First-principles data

When TlAu2Te2 (I4/mmm) is calculated with r2SCAN, the atomic volume is 28 Å^3/atom. We ran r2SCAN on CsNbN2 (I-42d) and found that its atomic volume is 21 Å^3/atom. When HfCdRbF7 (Cmcm) is calculated with r2SCAN, the atomic volume is 16 Å^3/atom. We ran r2SCAN on TlPdBa2 (Amm2) and found that its atomic volume is 37 Å^3/atom. We ran r2SCAN on SrGaGe (P3m1) and found that its atomic volume is 25 Å^3/atom. We ran r2SCAN on Sn2AgLi2 (I41/amd) and found that its atomic volume is 21 Å^3/atom. We ran r2SCAN on ordered Hf0.5Ti0.5Pd2Pt (I4/mmm) and found that its atomic volume is 15 Å^3/atom. When C6H6N4 (P-1) is calculated with HSE06+D3, the atomic volume is 10 Å^3/atom. When In2BaTl2I6 (I4/mmm) is calculated with r2SCAN+rVV10, the atomic volume is 40 Å^3/atom. When NbZrS4 (P2/m) is calculated with r2SCAN, the atomic volume is 22 Å^3/atom. We ran r2SCAN on Bi2YLi3 (P-3m1) and found that its atomic volume is 23 Å^3/atom. When Al5Sb3Te2 (P3m1) is calculated with r2SCAN+rVV10, the atomic volume is 30 Å^3/atom. When CuKP3 (Cmmm) is calculated with r2SCAN, the atomic volume is 26 Å^3/atom. When Ac2GeI2 (R-3m) is calculated with r2SCAN+rVV10, the atomic volume is 41 Å^3/atom. When HgBaSbP (P4/nmm) is calculated with r2SCAN+rVV10, the atomic volume is 28 Å^3/atom. We ran r2SCAN+rVV10 on ordered CsIn0.5Ga0.5Br3 (Fm-3m) and found that its atomic volume is 34 Å^3/atom. We ran r2SCAN on CaScTcH6 (F-43m) and found that its atomic volume is 9 Å^3/atom. When TiYO3Br (C2/m) is calculated with r2SCAN, the atomic volume is 16 Å^3/atom. We ran rev-vdW-DF2 on Sc2PbBr4Cl4 (C2/m) and found that its atomic volume is 30 Å^3/atom. When InZnCs2Cl5 (I4/mcm) is calculated with r2SCAN+rVV10, the atomic volume is 32 Å^3/atom. We ran r2SCAN on BeIr2Ru (P4/mmm) and found that its atomic volume is 12 Å^3/atom. When Si3P2 (C2/m) is calculated with r2SCAN, the atomic volume is 21 Å^3/atom. When Rh6LiSi4 (P-6m2) is calculated with r2SCAN, the atomic volume is 14 Å^3/atom. When Zr2NaH3O3 (R3m) is calculated with r2SCAN+rVV10, the atomic volume is 11 Å^3/atom. We ran r2SCAN on NpAcLa2O8 (Cmcm) and found that its atomic volume is 15 Å^3/atom. When SnMgTh (I4/mmm) is calculated with r2SCAN, the atomic volume is 27 Å^3/atom. We ran r2SCAN on TcNb3B2As2 (P3m1) and found that its atomic volume is 14 Å^3/atom. We ran r2SCAN on ZnPdC4N4 (I-4m2) and found that its atomic volume is 18 Å^3/atom. We ran PBE on delafossite copper tantalum nitride (R-3m) and found that its atomic volume is 13 Å^3/atom. In experiments on it, the volume is 12.38 Å³/atom (293 K, diffraction). When Ta3Sb2 (R-3m) is calculated with r2SCAN, the atomic volume is 21 Å^3/atom. We ran PBEsol on La6LuGa (Fm-3m) and found that its atomic volume is 30 Å^3/atom. We ran HSE06 on TiCaN2 (P4/nmm) and found that its atomic volume is 13 Å^3/atom. In the lab, TiCaN2 (Pmmn) shows a volume of 13.41 Å³/atom (293 K, diffraction).